rhombohedral scandium oxide (Sc2O3) [R-3c], -2% [0001] uniaxial strain
functional: PBEsol
static dielectric constant: 19.9
observed: unstrained Sc2O3 (Ia-3): static permittivity 14

Li2ClBr [P3m1], +1% biaxial strain in the (0001) plane
functional: revPBE+D3(BJ)
static dielectric constant: 4.6

rhombohedral potassium lutetium sulfide (KLuS2) [R-3m], (10-10) biaxial strain, ε∥ = +3%, ε⊥ = 0
functional: PBEsol
static dielectric constant: 13.5

CaCdZnS3 [P3m1], -1% biaxial strain in the (0001) plane
functional: PBE
static dielectric constant: 9.3

orthorhombic gallium aluminum arsenide (GaAl5As6) [Pmm2]
functional: PBEsol
static dielectric constant: 12.1

SnSiC2 [P-4m2], +1% biaxial strain in the (100) plane
functional: PBEsol
static dielectric constant: 12.5

tetragonal LiH2N
functional: PBEsol
static dielectric constant: 6.6

hexagonal LiO [P63/mmc], +1% uniaxial strain along [11-20]
functional: PBEsol
static dielectric constant: 9.2

hexagonal BiTeCl [P63mc], +3% equibiaxial strain in (0001)
functional: PBE+D3(BJ)
remark: doubtful
static dielectric constant: 27.4

ceria (CeO2) [Fm-3m], +4.5% uniaxial strain along [111], other dimensions held
functional: PBE
static dielectric constant: 37.8
observed: unstrained CeO2 (cubic, Fm-3m): static permittivity 26

WMoO6 [Amm2], +1.5% uniaxial strain along [010]
functional: PBE
static dielectric constant: 59.4

zinc-blende AlAs [F-43m], -3% equibiaxial strain in (110)
functional: PBEsol
static dielectric constant: 11.3
observed: unstrained AlAs (zincblende, F-43m): static permittivity 10.06

wurtzite ZnSe
functional: PBEsol
remark: doubtful
static dielectric constant: 10.0
observed: ZnSe (phase not stated): static permittivity 9.1 (single crystal, low frequency, cubic)

orthorhombic hafnium oxide (HfO2) [Pca21]
functional: PBE
static dielectric constant: 23.4
observed: HfO2 (orthorhombic ferroelectric, Pca21): static permittivity 30 (approximate value, polycrystalline film)

InBN2 [R3m]
functional: PBE
remark: doubtful
static dielectric constant: 76.9

cubic perovskite RbMgF3 [Pm-3m]
functional: PBE
static dielectric constant: 6.5